First-principles data

Within SevenNet-0 (machine-learned potential), Ni2Pd5 (space group I4/mmm) is found to have a second-order elastic constant C44 of 93.96 GPa, a polycrystalline Poisson's ratio ν (Hill average) of 0.370, a polycrystalline longitudinal elastic wave velocity vl of 4.751 km s⁻¹, an isotropic aggregate VS of 2.157 km s⁻¹ and a θD from the mean sound velocity of 299.3 K.
Within MACE-MPA-0 (machine-learned potential), Al3RhHf2 (space group R-3m) is found to have a second-order elastic constant C44 of 88.37 GPa and a polycrystalline Poisson's ratio ν (Hill average) of 0.258.
Ni5Pd (space group P-62m) was studied in MEAM (force field), where its second-order elastic constant C44 equals 65.71 GPa, its polycrystalline Poisson's ratio ν (Hill average) equals 0.311, its polycrystalline longitudinal elastic wave velocity vl equals 5.579 km s⁻¹, its isotropic aggregate VS equals 2.924 km s⁻¹ and its θD from the mean sound velocity equals 428.7 K.
Cu2InAlTe4 (space group I-42m) was studied in PET-OMAD-S (machine-learned potential), where its second-order elastic constant C44 equals 28.29 GPa, its polycrystalline Poisson's ratio ν (Hill average) equals 0.325, its polycrystalline longitudinal elastic wave velocity vl equals 3.718 km s⁻¹, its isotropic aggregate VS equals 1.893 km s⁻¹ and its θD from the mean sound velocity equals 207.2 K.
Within MACE-MPA-0 (machine-learned potential), Ni12PtSb3 (space group P4/mmm) is found to have a second-order elastic constant C44 of 83.30 GPa and a polycrystalline Poisson's ratio ν (Hill average) of 0.321.
half-Heusler SnPtMn was studied in DFT-PBEsol, where its second-order elastic constant C44 equals 34.24 GPa, its maximum atom-resolved spin moment equals 3.712 Bohr magnetons, its polycrystalline Poisson's ratio ν (Hill average) equals 0.385, its polycrystalline longitudinal elastic wave velocity vl equals 3.854 km s⁻¹, its isotropic aggregate VS equals 1.667 km s⁻¹ and its θD from the mean sound velocity equals 209.6 K. Measurements on it find an ordered moment of 3.52 μB (cubic half-Heusler, for Mn, 2 K, powder neutron diffraction).
AgAu4Pd4 (space group I4/mmm) was studied in PET-MAD-S 1.6 (machine-learned potential), where its second-order elastic constant C44 equals 43.85 GPa, its polycrystalline Poisson's ratio ν (Hill average) equals 0.380, its polycrystalline longitudinal elastic wave velocity vl equals 3.487 km s⁻¹, its isotropic aggregate VS equals 1.535 km s⁻¹ and its θD from the mean sound velocity equals 203.1 K.
Within PET-OMAD-S (machine-learned potential), TiHf2NbC4 (space group R3m) is found to have a second-order elastic constant C44 of 192.4 GPa, a polycrystalline Poisson's ratio ν (Hill average) of 0.217, a polycrystalline longitudinal elastic wave velocity vl of 6.873 km s⁻¹, an isotropic aggregate VS of 4.133 km s⁻¹ and a θD from the mean sound velocity of 606.0 K.
wurtzite cadmium selenide was studied in Stillinger-Weber (force field), where its second-order elastic constant C44 equals 28.93 GPa, its polycrystalline Poisson's ratio ν (Hill average) equals 0.255, its polycrystalline longitudinal elastic wave velocity vl equals 4.073 km s⁻¹, its isotropic aggregate VS equals 2.335 km s⁻¹ and its θD from the mean sound velocity equals 255.3 K. Experiment gives it a C44 of 13.2 GPa, a Poisson's ratio of 0.37, a longitudinal speed of sound of 3.63 km/s, a transverse speed of sound of 1.54 km/s (single crystal, 300 K, piezoelectrically active shear mode) and a Debye temperature of 182 K.
Within PET-MAD-S 1.6 (machine-learned potential), Ga2Cu4ZrSc (space group P-6m2) is found to have a second-order elastic constant C44 of 58.68 GPa, a polycrystalline Poisson's ratio ν (Hill average) of 0.287, a polycrystalline longitudinal elastic wave velocity vl of 5.113 km s⁻¹, an isotropic aggregate VS of 2.796 km s⁻¹ and a θD from the mean sound velocity of 375.4 K.
AgScFr2Cl6 (space group Fm-3m) was studied in DFT-PBEsol, where its second-order elastic constant C44 equals 12.39 GPa, its polycrystalline Poisson's ratio ν (Hill average) equals 0.343, its polycrystalline longitudinal elastic wave velocity vl equals 3.106 km s⁻¹, its isotropic aggregate VS equals 1.518 km s⁻¹ and its θD from the mean sound velocity equals 167.4 K.
Zn2SrSb2O8 (space group P-3) was studied in MACE-MPA-0 (machine-learned potential), where its second-order elastic constant C44 equals 11.84 GPa, its highest Γ-point phonon frequency of the simulation cell equals 890.0 cm^-1, its polycrystalline Poisson's ratio ν (Hill average) equals 0.379, its polycrystalline longitudinal elastic wave velocity vl equals 4.619 km s⁻¹, its isotropic aggregate VS equals 2.042 km s⁻¹ and its θD from the mean sound velocity equals 262.4 K.